First-principles data

Compound  Symmetry  System  Functional  Remark  Result  experiment
orthorhombic Pb3CdSe4  No. 38  -  r2SCAN+rVV10  -  distance from Se to its farthest first-shell neighbor 3.159 Å  -
δ-AuSn  No. 194  -2% biaxial strain in the (0001) plane  r²SCAN  -  DOS near EF (about ±0.2 eV) 0.325 states/eV per atom; ⟨vF⟩ 11.81 10⁵ m/s; ⟨σ∥⟩ (tension positive) -3.223 GPa  -
tetragonal ordered Cs0.5Rb0.5CaSb  No. 99  on the lattice of CsRbCa2Bi2  r2SCAN+D3(BJ)  -  effective mass of electrons 0.25 mₑ  -
monoclinic C2H6O6  No. 14  -  HSE06+D3  -  calculated minimum direct band gap 5.530 eV  -
1T-PdSe2  P-3m1  +2% uniaxial strain along [1-100]  LAK  doubtful: it relaxed to a cell whose proportions differ from the given one's by over 8%  optical reflectance for 589 nm light 55.58 %; n at 589 nm 3.732; absorption index k at 589 nm 3.349; n at 193 nm 1.392; absorption index k at 193 nm 0.761  -
monoclinic Rb4IrS4  No. 12  on the lattice of Cs4IrS4  HSE06  -  largest single-site spin moment (m_max) 1.504 μ_B  -
orthorhombic B2Al3As4Sb  No. 44  -  r²SCAN  -  bulk elastic modulus 86 GPa  -
HgPbZn2Te4  C2/m  -  N12  doubtful: it includes the strain energy of another functional's geometry  formation enthalpy -0.11 eV/atom  -
trigonal VPtSe2Te2  No. 164  on the lattice of TaPtSe2Te2  HLE17  -  magnetic moment 0.24 μB/atom  -
triclinic Fe3As2O8  No. 2  +2% biaxial strain in the (001) plane, other dimensions held  r²SCAN  -  largest single-site spin moment (m_max) 3.492 μ_B; ⟨σ∥⟩ (tension positive) 4.195 GPa  -
cubic La2SbSe  No. 227  +1.2% biaxial strain in the (001) plane  HSE06  -  DOS near EF (about ±0.4 eV) 0.343 states/eV per atom  -
rhombohedral BaIrRh2In4  No. 166  +1.5% biaxial strain in the (11-20) plane  r2SCAN+SOC  -  DOS near EF (about ±0.2 eV) 0.529 states/eV per atom  -
tetragonal Nb4CoP  No. 124  -  r²SCAN  -  volume per atom 15.6 Å³/atom  volume = 15.58 Å³/atom (diffraction)
monoclinic Na2AgBiS4  No. 3  -  PET-OMAD-S (machine-learned potential)  -  formation enthalpy -0.52 eV/atom  -
tetragonal Be12V  No. 139  -  LDA  -  magnetic moment 0.02 μB/atom  -
rhombohedral YGaN2  No. 166  -  LDA  -  formation enthalpy -1.35 eV/atom  -